La2TaNbO2N4 (space group P1), (001) surface; DFT (r2SCAN); surface energy 1.46 J m⁻²
Al$_2$SiO$_5$ (space group Cmc2$_1$); DFT (r2SCAN); ε$_{inf}$ 2.42; min. optical phonon freq. (Γ point) 89 cm^-1; ω$_{max}$(Γ) with LO–TO splitting 1236 cm^-1
K$_2$MgH$_2$F$_2$ (space group I4/mmm); DFT (r2SCAN); density ρ 2.33 g/cm³; E$_{coh}$ per atom 3.26 eV atom⁻¹
In$_4$GaN$_5$ (space group Pna2$_1$); Meep, on r²SCAN+rVV10 with the gap of HSE06; wire-grid polarisation extinction ratio for 193 nm light 44.5 dB; wire-grid transmittance T at λ = 193 nm 27 %
TiO(SeO$_3$) (space group P2$_1$2$_1$2$_1$); r²SCAN+rVV10; calculated minimum direct band gap 3.00 eV
tetragonal Au4Pd4Sm (space group I4/mmm, #139); DFT (r2SCAN); phonon-limited resistivity at 300 K along the most conductive direction (r2SCAN) 6.86 μΩ·cm; resistivity anisotropy ρ$_{max}$/ρ$_{min}$ (r2SCAN) 1.04; phonon-limited resistivity at 77 K from the Ziman formula (r2SCAN) 1.40 μΩ·cm; phonon-limited temperature coefficient of resistivity α (r2SCAN, 300 K) 0.347 % per K; Drude relaxation time at 300 K (r2SCAN) 29.9 fs; Drude plasma frequency calculated with r2SCAN 4.82 eV
Ba$_2$Sn$_3$Ge$_3$ (space group P$\bar{6}$m2); DFT (r2SCAN); bulk modulus B 31 GPa
Ag2SiTe3 (space group Cc); r²SCAN+rVV10; total magnetic moment per atom 0.00 μB per atom
Cr$_2$Ti$_2$O$_7$ (space group P$\bar{1}$); r²SCAN+U; min. optical phonon freq. (Γ point) 146 cm^-1
Fe$_4$AlSi$_3$ (space group P4/mmm); DFT (r2SCAN); G 165 GPa; elastic modulus (E) 408 GPa
Au$_3$Si$_4$P$_4$H (space group P3m1); DFT (r2SCAN); density ρ 5.94 g/cm³; ΔE vs. competing phases 59 meV atom⁻¹; E$_{coh}$ per atom 3.89 eV atom⁻¹; DOS at E$_F$ 0.08 per eV per atom
ScSe2 (space group Pnma); DFT (r2SCAN); formation energy from the elements -1.50 eV atom⁻¹
BaZn$_2$Sb$_2$ (space group P$\bar{3}$m1); DFT (r2SCAN); G 18 GPa; elastic modulus (E) 47 GPa
CsGe$_7$P$_{15}$ (space group R3m), temperature: 900, bands: hse06, carriers: electrons, doping: 19; phonons at Γ and the response to a field (r²SCAN+rVV10); static dielectric constant used in AMSET 12.9; effective phonon energy for polar optical scattering 20 meV
C$_{12}$H$_{11}$BNF$_3$ (space group P1); G0W0@r²SCAN; calculated E$_g$,dir − E$_g$ (G0W0, no excitonic effects) 0.00 eV
CuMgS$_2$(01$\bar{1}$2) surface (space group R3m); DFT (r2SCAN); surface energy 0.47 J m⁻²
NbW$_3$(01$\bar{1}$2) surface (space group R$\bar{3}$m); DFT (r2SCAN); workfunction 3.81 eV
HfSn$_6$S$_8$ (space group Fm$\bar{3}$m); DFT (r2SCAN); formation energy from the elements -0.68 eV atom⁻¹
samarium oxyfluoride (space group R$\bar{3}$m); DFT (r2SCAN); density ρ 7.23 g/cm³; ΔE vs. competing phases -50 meV atom⁻¹ [measured: SmOF (phase not stated): density = 7.17 g/cm³]
Tl$_2$Hg$_2$ZnS$_4$ (space group C2/c), carriers: holes, per-atom: 0.05; DFT (PBEsol); T$_c$ at a hole doping level of 0.05 per atom 3.4 K; critical temperature for superconductivity in anisotropic theory under p-type doping of 0.05 holes per atom 3.5 K; λ$_{ep}$ (hole-doped, 0.05 h⁺/atom) 0.99; ω$_{log}$ at 0.05 holes/atom 4.6 meV
potassium fluoride(11$\bar{2}$8) surface (space group P6$_3$/mmc); DFT (r2SCAN); surface energy 0.36 J m⁻²
PbSnGe2Te4 (space group R3m); r²SCAN+rVV10; static ε$_r$ 195.8
LaRu2As2 (space group I4/mmm); DFT (r2SCAN); total magnetic moment per atom 0.00 μB per atom
FeMo3S4 (space group P-1); DFT (r2SCAN); V/N 17.0 Å3/atom [measured: volume = 16.79 Å³/atom (diffraction)]
Zr$_2$Co$_6$B (space group Fm$\bar{3}$m); DFT (r2SCAN); bulk modulus B 210 GPa
CdZnSe2 (space group P-4m2); hybrid DFT (HSE06); V/N 25.9 Å3/atom
RaHfSe3 (space group P63/mmc); r²SCAN+rVV10; density ρ 7.39 g/cm³; ΔE vs. competing phases -13 meV atom⁻¹; E$_{coh}$ per atom 5.18 eV atom⁻¹
RbAuS (space group Cmcm), carriers: holes; full matrix elements in PBEsol, on HSE06's bands; full-matrix-element hole mobility 7 cm²/Vs
delafossite CuInO2 (space group R-3m); r²SCAN+U+rVV10; formation energy from the elements -1.41 eV atom⁻¹
Nb$_3$O$_5$F$_4$ (space group P1); r²SCAN+rVV10; density ρ 3.94 g/cm³; ΔE vs. competing phases 15 meV atom⁻¹; E$_{coh}$ per atom 6.30 eV atom⁻¹; DOS at E$_F$ 0.29 per eV per atom
LiTaCo$_2$ (space group Fm$\bar{3}$m); DFT (r2SCAN); density ρ 10.15 g/cm³; ΔE vs. competing phases 126 meV atom⁻¹; E$_{coh}$ per atom 4.72 eV atom⁻¹; DOS at E$_F$ 0.34 per eV per atom
FeTeO$_3$ (space group Pnma); r²SCAN+U; G 45 GPa; elastic modulus (E) 113 GPa